According to r²SCAN, mercury cadmium telluride (HgCd₂Te₃) (Cc) has an incompressibility of 40 GPa.
According to r²SCAN, Mg2GaSbO6 (R3) has an incompressibility of 170 GPa.
According to r2SCAN+D4, 1T-PtS2 (P-3m1) has an incompressibility of 47 GPa.
According to r2SCAN+U+rVV10, Cl₂CrF (Immm) has an incompressibility of 37 GPa.
At the r2SCAN+rVV10 level, silver copper indium telluride (AgCuIn₂Te₄) (I4̄2m) shows an incompressibility of 49 GPa.
At the r2SCAN+rVV10 level, NaCl-type MgTe shows an incompressibility of 52 GPa.
According to r²SCAN, half-Heusler YPdBi (F-43m) has an incompressibility of 87 GPa.
At the r²SCAN level, intermetallic Mn₁₁Pb₈ (Pnma) shows an incompressibility of 61 GPa.
According to r²SCAN, Cl₄₈K₇PbRb₁₆Rh₈ (Cm) has an incompressibility of 10 GPa.
At the r²SCAN level, Sc5SiS4 (I4/m) shows an incompressibility of 98 GPa.
According to r2SCAN+U, Co₇Nb₈O₄₈ScSr₁₆ (Fm3̄m) has an incompressibility of 184 GPa.
At the r²SCAN level, magnesium zinc oxide (Mg₃ZnO₄) (Pm3̄m) shows an incompressibility of 173 GPa.
According to r²SCAN, CaZrO3 (R-3) has an incompressibility of 138 GPa. Measurements on CaZrO3 (GdFeO3-type perovskite, Pnma) find a bulk modulus of 154 GPa (isothermal, from high-pressure compression).
At the r²SCAN level, roquesite (CuInS₂) shows an incompressibility of 74 GPa. As measured, it has a bulk modulus of 75 GPa.
According to r²SCAN, barium manganese oxide (Ba₃Mn₂O₈) (R3̄m) has an incompressibility of 79 GPa.
At the r²SCAN level, AlGe (Pbca) shows an incompressibility of 67 GPa.